Simulation summary

InAl5Sb2As4 in Pmm2, orthorhombic | GW (G0W0 from PBE) | calculated bandgap energy: 1.3 eV
SnWO5 in I4mm | PBEsol | average volume per atom: 19 Å^3/atom
Hg3P2 in Pn-3m | SevenNet-0 (machine-learned potential) | lowest Γ-point phonon frequency excluding acoustic modes (imaginary reported as negative): -154.5 1/cm
Tl2ClI in P4/mmm, tetragonal | rSCAN | calculated E_g^dir: 2.004 eV
orthorhombic barium titanate | mBJ | calculated bandgap energy: 3.0 eV [experiment: BaTiO3 (P4mm): band gap = 3.05 eV (ceramic, 298 K)]
wurtzite boron nitride | GFN1-xTB (tight binding) | G_H: 361.2 GPa | VRH Young's modulus: 827.1 GPa | total energy with respect to the P-6m2 structure: -92.61 meV atom⁻¹ [experiment: BN (cubic, F-43m): shear modulus = 405 GPa (polycrystal, 298 K, binderless sintered, grain size 2-12 um); BN (phase not stated): Young's modulus = 83 GPa (ceramic, hot pressed, about 5% porosity)]
LiF (lithium fluoride) | PET-OMAD-S (machine-learned potential) | longitudinal wave speed c_L in a polycrystal: 7.728 km s⁻¹ | isotropic aggregate V_S: 4.574 km s⁻¹ | Debye temperature from elastic constants: 753.8 K [experiment: longitudinal speed of sound = 7.323 km/s (isotropic speed), transverse speed of sound = 4.31 km/s, Debye temperature = 701 K (300 K, from elastic constants, elastic origin inferred)]
Bi4Sb in I4/mmm | PBE | electronic density of states near the Fermi level (within about 0.2 eV): 0.654 states/eV per atom
AgCuCl2 in R3m, rhombohedral | PBEsol | E_form: -0.4 eV per atom
WMo3S8 in P-6m2, hexagonal, uniaxial [11-20] strain of +1.5% | r2SCAN (remark: doubtful) | electron effective mass: 0.62 m_e
Nb4SbAsN2 in Pc, monoclinic | PET-OMat-S (machine-learned potential) | G_H: 60.76 GPa | VRH Young's modulus: 162.0 GPa
PdCuIn4 in I422, tetragonal | PET-OMat-S (machine-learned potential) | bulk modulus B_0: 66 GPa
GeSi5N8 in R-3m, rhombohedral, (0001) biaxial strain, ε = +1.5% | PET-OMat-S+D3(BJ) (machine-learned potential) | strain energy: 8.769 meV atom⁻¹ | avg. in-plane stress (+ = tension): 10.62 GPa
GaAlNP in P3m1, trigonal, (0001) biaxial strain, ε = -1% | HSE06 | calculated bandgap energy: 0.0 eV
La2Ni2I in P-6m2, hexagonal, (11-20) biaxial strain, ε = -2.25% | SCAN | electronic density of states near the Fermi level (within about 0.2 eV): 0.902 states/eV per atom
Ge4SSe3 in Pm, monoclinic, under 2 GPa | rev-vdW-DF2 | average volume per atom: 22 Å^3/atom
SnSi5C6 in P3m1, -3% uniaxial strain along [1-100] | MACE-MPA-0 (machine-learned potential) | strain energy: 11.31 meV atom⁻¹ | uniaxial stress (tension positive): -10.44 GPa
Ti3Mn3Sn2 in P-6m2, +1% uniaxial strain along [0001] | PBEsol (remark: doubtful) | net magnetization: 0.7 μB/atom
CdHgTe2 in P3m1, -3% uniaxial strain along [11-20], other dimensions held | r2SCAN (remark: doubtful) | calculated bandgap energy: 0.2 eV
TiSnS4 in Imma, orthorhombic, uniaxial [010] strain of +0.5% | LDA | strain energy: 0.087 meV atom⁻¹ | uniaxial stress (tension positive): 0.265 GPa
BiAsSb6Se12 in Pm | PBE+D3(BJ) | a: 6.960 Å | b lattice parameter: 4.006 Å | unit-cell parameter c: 18.81 Å | ρ_calc: 6.259 g/cm³ | avg. NN distance r_NN: 2.790 Å | conventional-cell β: 97.04 deg
wurtzite indium antimonide in P6_3mc, hexagonal | PBEsol | lowest Γ-point phonon frequency excluding acoustic modes (imaginary reported as negative): 27.27 1/cm
Lu2Ni3B6 in Cmmm, orthorhombic | PBE | E_form: -0.6 eV per atom
InAl2As3 in P3m1, trigonal | GLLB-SC | calculated E_g^dir: 1.758 eV